Within PBEsol+D3(BJ), the (010) surface of LiInSe2 (space group Pna21) (8.4 Å film) (remark: doubtful: it includes the strain energy of another functional's geometry) is found to have a surface energy of 0.6 J/m².
Within PBEsol+D3, the (0001) surface of α-quartz GeO2 (space group P3121) (5.6 Å film) is found to have an ionization energy of 8.1 eV.
Within HSE06, a sheet of 2H-WSSe (space group P63mc) (3 layers) is found to have a calculated smallest direct gap of 0.933 eV. Experiment gives WSSe (alloy, P63/mmc) an optical gap of 1.77 eV (1 layer, micro-photoluminescence peak).
Within r²SCAN+rVV10, the (11-20) surface of CsBiF6 (space group R-3) (12.4 Å film) (remark: doubtful: it includes the strain energy of another functional's geometry) is found to have a surface energy of 0.2 J/m².
Within PBE, the (10-10) surface of ZrTaC2 (space group R-3m) (4.7 Å film) is found to have a calculated band gap of 0.0 eV.
Within rev-vdW-DF2, ordered W0.75Mo0.25Se1.25Te0.75 (space group P3m1) is found to have a calculated widest gap near the Fermi level of 0.602 eV and a calculated gap between filled and empty levels of 0.602 eV.
Within PBE, a Li atom occupying a Zn lattice site (site 1 of 2) in alpha-Zn3V2O8 (1 out of 6) is found to have a lattice constant a of 6.136 Å, a lattice constant b of 11.73 Å, a lattice constant c of 8.325 Å, a mean distance from the doped site to its 6 nearest neighbours of 2.181 Å and a change in volume per atom of -0.664 %.
Within rSCAN, the wurtzite AlSb(11-20) surface (10.9 Å slab) is found to have an electron affinity of 3.8 eV. In the lab, AlSb (zincblende, F-43m) shows an electron affinity of 3.6 eV (300 K).